crystal  space group  case  theory  remark  result  experiment
ordered Ba0.5Sr0.5PbO3  P4/mmm, #123  -  DFT-PBE  -  volume per atom 16.2 A^3/atom  -
GeHfO4  Cmmm, #65  -  DFT-PBE  -  crystal density 7.678 g/cm³; mean distance to the closest neighbouring atom 1.961 angstrom; unit-cell parameter a 6.591 angstrom; lattice parameter b 6.719 angstrom; unit-cell parameter c 3.078 angstrom; average distance from the Hf site to its 6 nearest neighbors 2.085 angstrom  -
ordered Sc0.5Ga0.5N  R-3m, #166  -  DFT-PBE  without LO-TO splitting  highest-frequency Γ mode without LO–TO splitting 622 cm⁻¹  -
AuNiBi2  P-3m1, #164  -  DFT-r2SCAN  -  near-Fermi-level density of states (DOS, window half-width ≈ 0.2 eV) 0.453 states/eV per atom; avg. Fermi velocity v_F 6.397 10⁵ m/s  -
hexagonal diamond Si  P6_3/mmc, #194  -  revPBE  -  volume per atom 20.8 A^3/atom  Si (Fd-3m): volume 20.02 Å³/atom (298 K, diffraction)
Hf2Si3CGe4  R3m  -  PET-MAD-S 1.6 (machine-learned potential)  -  lowest zone-centre optic mode frequency (negative when imaginary) -34.35 cm⁻¹  -
MgGa2S2Se2  C2, #5  +2.25% biaxial strain in the (001) plane  DFT-PBEsol  -  volume per atom 24.0 A^3/atom  -
Ge3Si11  Imm2  +1.5% uniaxial strain along [100]  Tersoff (force field)  -  E_strain 2.039 meV per atom; uniaxial normal stress (compression negative) 2.135 GPa  -
Mg2LaTe3F  P-6m2, #187  +1.6% biaxial strain in the (0001) plane  PET-MAD-S 1.6 (machine-learned potential)  -  volume per atom 26.1 A^3/atom  -
ordered W0.5Mo0.5N  P3m1, #156  -1.5% biaxial strain in the (10-10) plane, other dimensions held  DFT (LDA)  -  theoretical bandgap 0.00 eV  -
InAl2BAs4  P3m1, #156  -  DFT-PBEsol  doubtful: it includes the strain energy of another functional's geometry  ΔH_f -0.05 eV atom⁻¹  -
Ti3Mo3Si5  Cm  at 3 GPa  DFT-PBE  -  near-Fermi-level density of states (DOS, window half-width ≈ 0.4 eV) 0.655 states/eV per atom  -
SbP  -  ultrathin sheet, +3% biaxial strain in its plane  DFT-PBE  doubtful  CBM depth below vacuum 4.15 eV  -
ZB InP  -  -  DFT-PBE  without LO-TO splitting  highest-frequency Γ mode without LO–TO splitting 286 cm⁻¹  highest zone-centre phonon 302 cm⁻¹ (zinc blende, confocal micro-Raman)
Sn2SSe  Pmn21  +1% uniaxial strain along [001]  rev-vdW-DF2  -  theoretical bandgap 0.58 eV  -
SnGeBi2Te5  R3m  -  rev-vdW-DF2  -  volume per atom 33.1 A^3/atom  -
Li3Br2I  I4/mmm  -  DFT-PBE  doubtful: it includes the strain energy of another functional's geometry  ΔH_f -1.50 eV atom⁻¹  -
In5B2N7  R3m, #160  -  GFN1-xTB (tight binding)  -  volume per atom 14.0 A^3/atom  -
TaRuRhCo  Pmmm, #47  +3% uniaxial strain along [010]  DFT-PBEsol  -  lowest zone-centre optic mode frequency (negative when imaginary) 123.9 cm⁻¹  -
MgMn  Pm-3m, #221  -  DFT (LDA)  -  near-Fermi-level density of states (DOS, window half-width ≈ 0.4 eV) 1.325 states/eV per atom; largest on-site spin moment 3.181 μ_B  -
ZnPbO2  P4mm  -  r2SCAN+rVV10  doubtful: it includes the strain energy of another functional's geometry  ΔH_f -1.27 eV atom⁻¹  -
ordered In0.75Ga0.25Se  Pm, #6  -  r2SCAN+D4  -  directional harmonic mean hole mass ⟨1/m_h*⟩⁻¹ 0.200 m₀  -
TiScAl2O6  R3, #146  -  DFT-PBEsol  -  theoretical bandgap 0.00 eV  -
W2Se3S  -  sheet, +3% uniaxial strain along a shortest lattice vector, other dimensions held  Stillinger-Weber (force field)  -  E_strain 10.53 meV per atom; uniaxial stress (tension positive) 3.603 N/m  -
Fe2S3  R-3c, #167  -3% uniaxial strain along [0001]  DFT-PBE  -  volume per atom 13.6 A^3/atom  -
CaTiO3  P4mm, #99  -  SCAN  -  theoretical minimum direct energy gap 3.399 eV  CaTiO3 (orthorhombic perovskite, Pnma): smallest direct gap 3.5 eV (Gamma-Gamma, approximate)
Re2O4Cl5  P1, #1  +0.75% biaxial strain in the (001) plane  rev-vdW-DF2  doubtful: the cell isn't fully relaxed  directional harmonic mean hole mass ⟨1/m_h*⟩⁻¹ 6.240 m₀; largest on-site spin moment 0.708 μ_B; E_strain -0.026 meV per atom; average in-plane stress (tensile positive) 0.135 GPa  -
PbBi2SnO6  R3, #146  +2% biaxial strain in the (10-10) plane  HSE06@PBE  -  theoretical minimum direct energy gap 3.355 eV  -
Cs2CdSeSO6  R3m, #160  at 3 GPa  DFT-PBEsol  -  electron band mass 0.65 m₀  -
rocksalt TaC  Fm-3m, #225  -1.6% biaxial strain in the (001) plane  DFT-PBE  -  lowest zone-centre optic mode frequency (negative when imaginary) 508.4 cm⁻¹  -
wurtzite CdSe  P6_3mc, #186  -  vdW-DF-C09  -  lowest zone-centre optic mode frequency (negative when imaginary) 23.90 cm⁻¹  -
Li2CdSiS4  I-4, #82  -  DFT-r2SCAN  -  incompressibility 44 GPa  -